We ran revPBE+D3 on monoclinic Ga$_{2}$O$_{3}$ and found that its bulk modulus is 160 GPa. Measurements on it find a bulk modulus of 202 GPa (β).
When scheelite HfGeO$_{4}$ is calculated with optB88-vdW, the volume is 10.5 Å³ per atom. In the lab, it shows a volume of 10.34 Å³/atom (diffraction).
When tetragonal TlS (I4/mcm) is calculated with MS2, the volume is 26.1 Å³ per atom. In the lab, it shows a volume of 25.76 Å³/atom (diffraction).
When KTaO$_{3}$ (Pm$\bar{3}$m) is calculated with DFT-PBEsol, the energy of formation is -2.74 eV per atom. Experimentally, it has a formation enthalpy of -1408 kJ/mol (perovskite, powder, calorimetry).
When HoNiSb (F$\bar{4}$3m) is calculated with RPBE, the lattice constant a is 6.394 Å. Experimentally, HoNiSb (F-43m) has a = 6.262 Å (powder).
When Sr2AlNbO6 (Fm-3m) is calculated with r²SCAN+D4, the volume is 11.7 Å³ per atom.
We ran vdW-DF-cx on Eu (Im$\bar{3}$m) and found that its volume is 37.9 Å³ per atom.
We ran DFT-PBE on Si$_{2}$ON$_{2}$ (Cmc2$_{1}$) and found that its energy of formation is -1.61 eV per atom. Measurements on it find a formation enthalpy of -888 kJ/mol (powder, 298.15 K, Knudsen-cell mass spectrometry).
When Sr3Cu2Sc2O5S2 (I4/mmm) is calculated with r²SCAN0, the calculated least direct gap is 4.17 eV. In experiments on Sr3Cu2Sc2O5S2 (I4/mmm), the band gap is 3.1 eV.
We ran RPBE on Ni2MnIn (Fm-3m) and found that its volume is 14.4 Å³ per atom. In the lab, Ni2MnIn (Fm-3m) shows a volume of 14.01 Å³/atom (diffraction).
We ran LAK on FeSiO3 (Pbca) and found that its lattice constant a is 5.292 Å, its lattice constant b is 18.537 Å and its lattice constant c is 9.160 Å. In experiments on it, a = 5.239, b = 18.417, c = 9.073 Å (diffraction, on the paper's own axes).
We ran revPBE+D3 on laurite (RuS$_{2}$) and found that its energy of formation is -0.75 eV per atom. As measured, it has a formation enthalpy of -206 kJ/mol.
When rocksalt PbSe is calculated with AM05, the volume is 28.6 Å³ per atom. In the lab, it shows a volume of 28.71 Å³/atom (diffraction).
When Cs$_{2}$Ba$_{3}$(P$_{2}$O$_{7}$)$_{2}$ (P2$_{1}$2$_{1}$2$_{1}$) is calculated with r²SCAN+rVV10, the calculated least direct gap is 5.53 eV.
When 6H-B phase of Ba$_{3}$NiSb$_{2}$O$_{9}$ is calculated with DFT-HSE06, the lattice constant a is 5.796 Å and the lattice constant c is 14.305 Å. In experiments on Ba3NiSb2O9 (P63mc), a = 5.837, c = 14.392 Å (diffraction).
When NdAlGe (I41md) is calculated with DFT-PBEsol, the lattice constant a is 4.211 Å and the lattice constant c is 14.654 Å. Experimentally, it has a = 4.231, c = 14.636 Å (tetragonal LaPtSi type, 173 K, single crystal x-ray diffraction).
We ran OFR2 on FeSi-type CrSi and found that its net moment is 0.43 μB per atom.
We ran DFT-PBE on Pd$_{2}$Al (Pnma) and found that its energy of formation is -0.82 eV per atom.
When K2Mg(CO3)2 (R-3m) is calculated with DFT-r2SCAN, the energy of formation is -2.06 eV per atom.
When PdSe (P42/mbc) is calculated with r²SCAN+rVV10, the lattice constant a is 11.640 Å and the lattice constant c is 7.018 Å. Experiment gives PdSe (P42/mbc) a = 11.565, c = 6.998 Å.
We ran BLYP on TbMnO3 (Pnma) and found that its electronic permittivity is 7.29. Experiment gives TbMnO3 (Pnma) an electronic permittivity of 5.5 (orthorhombic perovskite, single crystal, along b, fit to infrared reflectivity).
When cubic Laves phase CaAl$_{2}$ is calculated with DFT (LDA), the elastic constant C33 is 125 GPa, the elastic constant C44 is 45.5 GPa and the elastic constant C66 is 45.5 GPa.
We ran HISS on xenotime YPO$_{4}$ (I4$_{1}$/amd) (on the r2SCAN structure) and found that its calculated band gap is 8.85 eV. As measured, YPO4 (I41/amd) has an optical gap of 8.55 eV (powder, 7 K, exciton peak in VUV luminescence excitation spectrum).
We ran HSEsol on NaCl-type RbI and found that its volume is 48.7 Å³ per atom. Experimentally, it has a volume of 49.21 Å³/atom (diffraction).
We ran PBE0 on SrIn2O4 (Pnma) and found that its calculated least direct gap is 4.28 eV. Measurements on it find a band gap of 3.67 eV (orthorhombic, powder, diffuse reflectance).
We ran revPBE+D3 on cubic Tl$_{2}$O$_{3}$ and found that its volume is 15.3 Å³ per atom. As measured, Tl2O3 (Ia-3) has a volume of 14.61 Å³/atom (diffraction).
When h-YInO$_{3}$ is calculated with RPBE, the lattice constant a is 6.402 Å and the lattice constant c is 12.461 Å. As measured, it has a = 6.26, c = 12.249 Å (diffraction).
We ran optB88-vdW on gillespite I (BaFeSi$_{4}$O$_{10}$) and found that its spin moment of Fe is 3.32 μB.
We ran B3LYP on Pd$_{2}$ZrGa (Fm$\bar{3}$m) and found that its volume is 17.2 Å³ per atom.
When alpha-Mg (on the r2SCAN structure) is calculated with RPA, the bulk modulus is 39 GPa. Measurements on Mg (P63/mmc) find a bulk modulus of 36.9 GPa (extrapolated to 0 K).
When Ta$_{4}$AlC$_{3}$ MAX phase is calculated with r²SCAN+rVV10 (remark: without LO-TO splitting), the top optical phonon is 721 cm⁻¹. When it is measured, the highest zone-centre phonon is 685 cm⁻¹ (α, highest Raman-active mode, E1g, Raman spectroscopy).
We ran PBE0 on BaNiF4 (Cmc21) and found that its calculated band gap is 7.04 eV.